Benchmark for CrNiP (Pnma)

Net moment. Experiment gives 0.272 μB/atom (with 9.7% by weight of a second CrNiP phase, at 4.2 K, from an Arrott plot of magnetisation, on a polycrystal). Calculations give 0 μB/atom with DFT-PBE and 1.003 μB/atom with DFT-r2SCAN.